Computed values

monoclinic Cu<sub>2</sub>Fe<sub>2</sub>Ca<sub>3</sub>As<sub>4</sub> (No. 13) | r²SCAN | V/N 19.8 Å³ per atom
tetragonal TiTe (titanium monotelluride) (No. 129) | r2SCAN+rVV10 | V/N 22.6 Å³ per atom [expt.: TiTe (P63/mmc): volume 20.34 Å³/atom (diffraction)]
tetragonal ordered Hf<sub>2</sub>Ga<sub>0.5</sub>Al<sub>0.5</sub> (No. 124) | r²SCAN | V/N 19.9 Å³ per atom
tetragonal Zn<sub>3</sub>CuCa<sub>2</sub>Ge<sub>4</sub> (No. 115) | r²SCAN | V/N 18.6 Å³ per atom
triclinic C<sub>15</sub>H<sub>12</sub>AuNO<sub>2</sub> (No. 2) | r2SCAN+rVV10 | V/N 10.2 Å³ per atom
orthorhombic SnIn<sub>2</sub>I<sub>2</sub>Cl<sub>2</sub> (No. 71) | r2SCAN+rVV10 | V/N 33.8 Å³ per atom
orthorhombic Zn<sub>2</sub>Cu<sub>2</sub>Ca<sub>3</sub>Si<sub>4</sub> (No. 71) | r²SCAN | V/N 18.8 Å³ per atom
triclinic Li<sub>2</sub>Cd<sub>3</sub>Se<sub>4</sub>O<sub>12</sub> (No. 2) | r²SCAN | V/N 14.8 Å³ per atom [expt.: volume 14.68 Å³/atom (298 K, diffraction)]
Y2PdTe (R3m) | r2SCAN+rVV10 | V/N 27.0 Å³ per atom
monoclinic Ni<sub>2</sub>Sc<sub>3</sub>Y<sub>2</sub> (No. 12) | r²SCAN | V/N 22.0 Å³ per atom
cubic InZn<sub>4</sub>Ag (No. 216) | r²SCAN | V/N 16.4 Å³ per atom
Zr5CS5 (C2/m) | r²SCAN | V/N 18.4 Å³ per atom
monoclinic Zn<sub>2</sub>PdSr<sub>8</sub> (No. 12) | r2SCAN+rVV10 | V/N 44.1 Å³ per atom
monoclinic Zn<sub>3</sub>Na<sub>2</sub>F<sub>8</sub> (No. 12) | r²SCAN | V/N 12.9 Å³ per atom
In2SnS4 (Cmcm) | r²SCAN | V/N 22.3 Å³ per atom
orthorhombic SnNi<sub>5</sub>Lu (No. 62) | r²SCAN | V/N 13.7 Å³ per atom